orthorhombic RuInGa₂ [Pmn2₁, no. 31]
functional: hybrid DFT (HSE06)
calculated least direct gap: 1.23 eV

monoclinic ZnThN₂ [Cm, no. 8]
functional: hybrid DFT (HSE06)
calculated least direct gap: 3.32 eV
density: 8.51 g/cm³

tetragonal ZnGa₂SiAs₄ [I4̄, no. 82]
functional: hybrid DFT (HSE06)
calculated least direct gap: 1.39 eV

hexagonal ScGaO₃ [P6₃cm, no. 185]
functional: hybrid DFT (HSE06)
calculated least direct gap: 5.11 eV
calculated band gap with spin-orbit coupling: 4.99 eV

trigonal NaLuF₄ [P3, no. 143]
functional: hybrid DFT (HSE06)
calculated least direct gap: 9.79 eV

Rh2O3(II)-type In₂O₃
functional: hybrid DFT (HSE06)
calculated least direct gap: 2.48 eV
calculated band gap with spin-orbit coupling: 2.48 eV
expt.: In2O3 (cubic bixbyite, Ia-3): band gap = 2.7 eV (single crystal, photoemission); In2O3 (cubic, Ia-3): band gap = 2.8 eV (direct)

monoclinic WBO₃ [C2/c, no. 15]
functional: r2SCAN+U
calculated least direct gap: 3.41 eV
calculated band gap with spin-orbit coupling: 3.18 eV

BaLaNb2O3N3 [R3]
functional: hybrid DFT (HSE06)
calculated least direct gap: 2.00 eV
calculated band gap with spin-orbit coupling: 1.94 eV
density: 6.74 g/cm³
energy above competing phases: 51 meV/atom

hexagonal NbOF [P6₃mc, no. 186]
functional: hybrid DFT (HSE06)
calculated least direct gap: 1.91 eV

Ta2Mo2O11 [P-1]
functional: HSEsol
calculated least direct gap: 3.10 eV
calculated band gap with spin-orbit coupling: 3.07 eV
density: 5.98 g/cm³
energy above competing phases: 14 meV/atom

CdBe5Se6 [P21]
functional: hybrid DFT (HSE06)
calculated least direct gap: 3.82 eV
calculated band gap with spin-orbit coupling: 3.68 eV
density: 4.66 g/cm³
energy above competing phases: 50 meV/atom

rhombohedral Rb₃Mo₂N₅ [R3̄c, no. 167]
functional: hybrid DFT (HSE06)
calculated least direct gap: 2.00 eV
density: 4.23 g/cm³

hexagonal ordered Ga₀.₇₅Al₀.₂₅N [P6₃mc, no. 186]
functional: hybrid DFT (HSE06)
calculated least direct gap: 3.81 eV
calculated band gap with spin-orbit coupling: 3.80 eV
density: 5.45 g/cm³
energy above competing phases: 2 meV/atom
expt.: Ga0.75Al0.25N (alloy, P63mc): band gap = 3.95 eV (film, 106 nm, 300 K, spectroscopic ellipsometry)

orthorhombic Ta₂NbN₅ [Cmcm, no. 63]
functional: DFT (r2SCAN)
calculated least direct gap: 1.41 eV

cubic SrIn₂O₄ [Fd3̄m, no. 227]
functional: hybrid DFT (HSE06)
calculated least direct gap: 3.33 eV
calculated band gap with spin-orbit coupling: 3.33 eV
density: 6.00 g/cm³
energy above competing phases: 33 meV/atom
expt.: SrIn2O4 (Pnma): optical gap = 3.8 eV (from a Tauc plot, at an unstated temperature, by diffuse reflectance, on a powder); SrIn2O4 (tunnel structure, Pnma): band gap = 3.6 eV

orthorhombic SrV₂O₆ [Pnma, no. 62]
functional: hybrid DFT (HSE06)
calculated least direct gap: 4.35 eV
calculated band gap with spin-orbit coupling: 4.33 eV

monoclinic MoGeAs [Cm, no. 8]
functional: hybrid DFT (HSE06)
calculated least direct gap: 0.38 eV
density: 8.16 g/cm³
energy above competing phases: 33 meV/atom

tetragonal Li₂Zn₄O₅ [I4̄, no. 82]
functional: hybrid DFT (HSE06)
calculated least direct gap: 3.26 eV

Pr₂Sn₂O₇ pyrochlore
functional: hybrid DFT (HSE06)
remark: 4f levels left out
calculated least direct gap: 4.46 eV

γ-GeSe
functional: hybrid DFT (HSE06)
calculated least direct gap: 0.42 eV
expt.: GeSe (orthorhombic layered, Pnma): smallest direct gap = 1.21 eV (300 K, photoreflectance)

orthorhombic Na₂MgMnF₆ [Pna2₁, no. 33]
functional: r2SCAN+U
calculated least direct gap: 4.34 eV

AgBeAlO3 [P3m1]
functional: hybrid DFT (HSE06)
calculated least direct gap: 4.13 eV
calculated band gap with spin-orbit coupling: 3.23 eV

BaGeF6 [R-3m]
functional: hybrid DFT (HSE06)
calculated least direct gap: 8.51 eV
calculated band gap with spin-orbit coupling: 8.51 eV

trigonal Tm₁₅H₄O₁₅F₁₁ [P3m1, no. 156]
functional: hybrid DFT (HSE06)
remark: 4f levels left out
calculated least direct gap: 5.63 eV
calculated band gap with spin-orbit coupling: 5.34 eV

monoclinic GeSi₂O₆ [C2, no. 5]
functional: hybrid DFT (HSE06)
calculated least direct gap: 6.98 eV

monoclinic Mg₂CdV₂O₈ [P2₁/c, no. 14]
functional: hybrid DFT (HSE06)
calculated least direct gap: 4.32 eV

tetragonal Al₄Si₃O₁₂ [I4̄2d, no. 122]
functional: hybrid DFT (HSE06)
calculated least direct gap: 7.71 eV

tetragonal CdTe₂ [P4̄2₁m, no. 113]
functional: hybrid DFT (HSE06)
calculated least direct gap: 1.84 eV

Ni5Al6O14 [P2/m]
functional: hybrid DFT (HSE06)
calculated least direct gap: 4.75 eV

trigonal CsSnBi [P3m1, no. 156]
functional: hybrid DFT (HSE06)
calculated least direct gap: 0.28 eV

orthorhombic NiRh₂O₄ [Imma, no. 74]
functional: r2SCAN+U
calculated least direct gap: 1.12 eV

monoclinic SrLaGaSnO₆ [Pc, no. 7]
functional: hybrid DFT (HSE06)
calculated least direct gap: 4.53 eV
density: 6.78 g/cm³
energy above competing phases: 42 meV/atom